DFT results

When VSI (space group C2/m) is calculated with r2SCAN+rVV10 (remark: the magnetic order is undecided), the energy by which FM order is favored over the best competing order is 1 meV per magnetic atom.

When trigonal Fe2HfSe4 (space group P-3m1) is calculated with r2SCAN+rVV10, the mass per unit volume is 6.24 g/cm³, the ΔE vs. competing phases is 22 meV/atom, the cohesive energy Ec is 4.76 eV per atom and the electronic DOS g(EF) is 0.08 per eV per atom.

When trigonal Zr7B3 (space group P-3m1) is calculated with r²SCAN, the ΔEf is -0.45 eV per atom.

When trigonal Sc4MnCo6Si (space group P-3m1) is calculated with r2SCAN+rVV10, the net magnetization is 0.21 μB per atom.

We ran rev-vdW-DF2 on orthorhombic Ta2MoS8 (space group Pban) and found that its ΔEf is -0.70 eV per atom.

When rhombohedral MgZnBe4N4 (space group R3m) is calculated with r²SCAN, the mass per unit volume is 3.82 g/cm³, the ΔE vs. competing phases is 43 meV/atom and the cohesive energy Ec is 4.73 eV per atom.

When VCoB (space group Pnma) is calculated with r²SCAN (remark: the magnetic order is undecided), the net magnetization is 0.15 μB per atom.

When cubic Mn7ScS8 (space group Fm-3m) is calculated with r²SCAN, the B0 is 87 GPa.

We ran AFQMC on cohesion (with the RPA's size correction) on orthorhombic CuAl2PN4 (space group Pmn21) and found that its E_coh (AFQMC) is 5.23 eV per atom and its correlation share of E_coh is 42 %.

When monoclinic silicon disulfide (space group P21/c) is calculated with diffusion Monte Carlo on cohesion (with LDA's fixed nodes), the cohesive energy E_coh from diffusion quantum Monte Carlo is 4.29 eV per atom. In experiments on SiS2 (Ibam), the cohesive energy is 4.21 eV per atom (heats of formation).

We ran r2SCAN+U on CoZrRuO6 (space group P2/m) and found that its mass per unit volume is 5.95 g/cm³ and its ΔE vs. competing phases is 78 meV/atom.

When the orthorhombic Ca5LaCo6N6 (001) surface (space group C222) is calculated with r²SCAN, the surface energy γ is 1.34 J m-2.

When FeSb2 (space group Pnnm) is calculated with r²SCAN, the largest atom-resolved magnetic moment is 2.03 Bohr magnetons, the volume magnetization μ0M is 0.00 T, the spin polarization ratio at the Fermi energy (absolute value) is 0.00 % and the energy by which FM order is favored over the best competing order is -12 meV per magnetic atom.

We ran r2SCAN+U on Mo9O26 (space group P2/c) and found that its atomic volume is 14.3 Å^3/atom. Experiment gives it a volume of 13.86 Å³/atom (diffraction).

We ran r2SCAN+rVV10 on tetragonal Mn2SiTe4 (space group P-4m2) and found that its G is 14 GPa and its elastic modulus (E) is 35 GPa.

We ran r²SCAN on Co2As (space group Pnma) and found that its net magnetization is 0.00 μB per atom.

When the tetragonal Rh3PtAl4 (113) surface (space group P4/mmm) is calculated with r²SCAN, the surface energy γ is 1.81 J m-2.

We ran r²SCAN on tetragonal GaMoO4 (space group I41/a) and found that its mass per unit volume is 6.58 g/cm³, its ΔE vs. competing phases is 128 meV/atom and its cohesive energy Ec is 5.28 eV per atom.

We ran r²SCAN on the rhombohedral CoRhO3 (0001) surface (space group R3c) (non-spin-polarized) (remark: may be polar) and found that its surface energy γ is 1.74 J m-2.

When ZrTcZn4 (space group F-43m) is calculated with r²SCAN, the ΔEf is -0.33 eV per atom.

We ran r2SCAN+rVV10 on monoclinic GeV2S5 (space group C2) and found that its largest atom-resolved magnetic moment is 1.72 Bohr magnetons and its volume magnetization μ0M is 0.00 T.

When Rb4Ti2NH2OF15 (space group P1) is calculated with HSE06, the calculated VBM–CBM gap is 4.65 eV.

When orthorhombic Ti3Ta3Mn6Ge5Si (space group Amm2) (double counting: fixed, bands: r2scan, kelvin: 600) is calculated with r2SCAN+DMFT at 600 K with a fixed double counting, paramagnetic, the PM-state E_gap (DMFT) is 0.0 eV, the DMFT long-time local moment along one axis in the paramagnetic state, maximum over sites is 0.96 Bohr magnetons and the largest instantaneous local magnetic moment along one axis from DMFT is 2.19 Bohr magnetons.

We ran r2SCAN+rVV10 on orthorhombic Ag2SO4 (space group Fddd) and found that its net magnetization is 0.00 μB per atom.

When orthorhombic Sr4N2S (space group Pnma) is calculated with r²SCAN, the calculated Eg (direct) is 1.70 eV.

We ran r²SCAN on L21 Au2MnIn and found that its ΔEf is -0.25 eV per atom.

When rhombohedral Ra2BaIrO6 (space group R-3) is calculated with HSE06, the calculated VBM–CBM gap is 2.12 eV.

We ran r²SCAN on orthorhombic Tm4OsTe (space group Pnma) and found that its ΔEf is -0.74 eV per atom.

When orthorhombic Zn2CoF6 (space group Pbcn) is calculated with r2SCAN+U, the mass per unit volume is 4.91 g/cm³ and the ΔE vs. competing phases is 9 meV/atom.

We ran r2SCAN+U on orthorhombic FrFe2Cl7 (space group Pnma) and found that its mass per unit volume is 3.32 g/cm³ and its ΔE vs. competing phases is 32 meV/atom.

When monoclinic Cu2HgRuSe4 (space group P2/m) is calculated with r2SCAN+rVV10, the atomic volume is 18.9 Å^3/atom.

We ran a test of r2SCAN's magnetic order (no splitting calculated) on orthorhombic NaCr3Se5 (space group Cmcm) and found that its HSE06 mean altermagnetic band splitting is 0.000 eV.